Calculated properties

formula; symmetry; case; theory; remark; result; measured
GeSiC2; P3m1; -1% biaxial strain in the (0001) plane; DFT-r2SCAN; -; V/N 11.0 Å³ per atom; -
aluminum antimonide; R-3m; -; DFT (LDA); -; "DOS within ~0.2 eV of E_F 0.522 states/eV per atom; average electron speed at the Fermi level 13.34 10⁵ m/s"; -
Mg2SnGeO6; R3; -; revPBE+D3(BJ); -; electron effective mass m* 0.30 m₀; -
Hg3S2Te; I4/mmm; -; MACE-MPA-0 (machine-learned potential); -; "elastic stiffness constant C44 15.48 GPa; Hill-averaged Poisson ratio 0.356; polycrystalline longitudinal elastic wave velocity v_l 2.966 km/s; transverse elastic wave velocity in the polycrystal 1.404 km/s; θ_D from elastic constants 161.7 K"; -
calcium manganese oxide Ca4MnO6; R-3c; -; PBE+U; -; "unit cell dimension a 9.261 angstrom; unit cell dimension c 11.21 angstrom"; -
SnGe2O6; C2; on the lattice of SnSi2O6; HSE06@PBE; -; theoretical bandgap 4.35 eV; -
strontium hafnium niobium oxide Sr2HfNbO6; P4/mmm; +0.75% strain applied along the [001] axis; PET-OMat-S (machine-learned potential); -; "strain energy 0.674 meV atom⁻¹; axial stress under uniaxial loading (tensile positive) 2.118 GPa"; -
cristobalite-type boron arsenate; -; +0.75% isotropic strain within the (110) plane; DFT-PBEsol; -; V/N 11.7 Å³ per atom; unstrained BAsO4 (I-4): volume = 11.26 Å³/atom (diffraction)
TiPt3Si3Ge; Pm; -; DFT-PBEsol; -; "unit cell dimension a 5.587 angstrom; cell parameter along the b axis 3.569 angstrom; unit cell dimension c 6.170 angstrom; mass density 10.66 g/cm^3; average nearest-neighbor distance 2.447 angstrom; β (conventional cell) 90.49 degrees"; -
potassium chromium fluoride K3CrF7; P4/mbm; -; SevenNet-l3i5 (machine-learned potential); -; V/N 16.6 Å³ per atom; -
demicheleite-(Br) (bismuth sulfobromide); -; -; PBE+D3(BJ); -; "unit cell dimension a 8.153 angstrom; cell parameter along the b axis 4.054 angstrom; unit cell dimension c 9.730 angstrom; mass density 6.629 g/cm^3; average nearest-neighbor distance 2.769 angstrom; shortest Bi–neighbor distance in the first coordination shell 2.630 angstrom"; a = 8.02, b = 4.01, c = 9.7 Å (diffraction, on the paper's own axes), density = 6.83 g/cm³ (298 K, X-ray)
ZrSiC2; P6_3mc; +0.75% isotropic strain within the (0001) plane; DFT-PBE; -; "hole conductivity effective mass (directional harmonic mean) 0.804 m₀; strain energy 1.419 meV atom⁻¹; half-trace of the in-plane stress tensor (compression negative) 2.257 GPa"; -
zinc silicon nitride; P-6m2; at a pressure of 8 GPa; TPSS; -; "DOS within ~0.2 eV of E_F 0.350 states/eV per atom; average electron speed at the Fermi level 3.785 10⁵ m/s"; -
CuAl5 intermetallic; P-3m1; -4.5% strain applied along the [0001] axis; optB86b-vdW; -; V/N 15.6 Å³ per atom; -
ScSbSe3; -; nanosheet; PBEsol+SOC; -; electron effective mass m* 0.20 m₀; -
fct PtFe; -; -; WC; "not the ground state; doubtful: the run may have ended in a false, metastable or unconverged electronic or spin state"; "DOS within ~0.4 eV of E_F 1.158 states/eV per atom; max. atomic spin moment m_s 2.854 μ_B"; ordered moment = 2.8 μB (for Fe, by neutron diffraction, on a bulk sample)
magnesium tungstate; Cmcm; -; DFT-PBEsol; -; lowest optical phonon frequency at Γ (imaginary shown as negative) 87.92 cm-1; -
MgCdScGa3O8; R3m; -; WC; -; theoretical bandgap 2.39 eV; -
PtNiCu2 intermetallic; R3m; -; optB88-vdW; -; formation enthalpy -0.02 eV per atom; -
WHfS2Te2; P-6m2; -3% isotropic strain within the (0001) plane; rev-vdW-DF2; -; "unit cell dimension a 3.420 angstrom; unit cell dimension c 13.30 angstrom; mass density 8.399 g/cm^3; average nearest-neighbor distance 2.635 angstrom; shortest Hf–neighbor distance in the first coordination shell 2.537 angstrom; longest Hf bond length in the first coordination shell 2.537 angstrom"; -
indium bismuth selenide InBiSe; P3m1; -; DFT-PBEsol; -; theoretical bandgap 0.00 eV; -
gold antimonide Au5Sb; R32; +0.8% isotropic strain within the (0001) plane; PBE+D3(BJ); -; theoretical bandgap 0.00 eV; -
rubidium cadmium iodide RbCdI3; P6_3mc; -; DFT (LDA); -; formation enthalpy -1.24 eV per atom; -
KCrH3; Pm-3m; -; DFT (LDA); without LO-TO splitting; ω_max(Γ) 1202 cm-1; -